According to DFT-r2SCAN, Ca2AuZnGe2 (Pmc2_1, #26) has a ΔHf of -0.66 eV per atom.
According to DFT-PBE, elpasolite Cs2NaTlF6 (Fm-3m, #225) has a calculated smallest valence-to-conduction band separation at the same k-point of 3.61 eV.
At the DFT-HSE06 level, CsCdAs (P6_3/mmc, #194) shows a calculated energy gap of 0.55 eV.
According to DFT-PBE, chalcopyrite CdSiAs2 has a total magnetic moment per atom of 0.00 Bohr magnetons per atom.
Experiment gives GaSb (F-43m) a density of 5.614 g/cm³ (zincblende) and a cohesive energy of 580 kJ/mol (zinc blende). According to r2SCAN+rVV10, zinc blende GaSb has a ρ_calc of 5.59 g cm⁻³, a signed distance to the hull of all other phases (positive above) of -206 meV per atom and a cohesive energy of the solid of 3.12 eV per atom.
At the DFT-r2SCAN level, Li3TiCl6 (P2/m) shows a ΔHf of -1.98 eV per atom.
As measured, Fe3S4 (R-3m) has a volume of 17.13 Å³/atom (diffraction). According to DFT-r2SCAN, Fe3S4 (I-42m, #121) has a volume of 20.3 Å^3/atom.
At the DFT-r2SCAN level, Sr4AgPSe2 (Cmcm) (no spin) shows a ρ_calc of 4.29 g cm⁻³, a cohesive energy of the solid of 3.86 eV per atom and a D(EF) of 0.23 per eV per atom.
According to r2SCAN+rVV10, AgFeCl5 (P-1) has a maximum local magnetic moment of 3.69 μ_B, a magnetization of 0.00 T and an energy by which FM order is favored over the best competing order of -14 meV per magnetic atom.
At the r2SCAN+rVV10 level, chalcopyrite TlCuTe2 shows a bulk modulus B of 47 GPa.
At the an optimally tuned hybrid (PBE-based) level, ilmenite NaBiO3 (R-3) shows a tuned short-range Fock exchange fraction α of 19.4 % and a spread of the Wannier function used for tuning of 0.93 Å².
At the r2SCAN+U level, PdMoF7 (Imma) shows a calculated energy gap of 1.10 eV.
According to DFT-r2SCAN, RbRu2O5F (I-4m2, #119) has a total magnetic moment per atom of 0.00 Bohr magnetons per atom.
At the DFT-r2SCAN level, SnMo3Se3 (P6_3/m, #176) shows a volume of 20.8 Å^3/atom.
At the HSEsol level, α-LiMgP shows a total magnetic moment per atom of 0.00 Bohr magnetons per atom.
At the r2SCAN+rVV10 level, AcTeI (P4/nmm) shows a ΔHf of -1.78 eV per atom.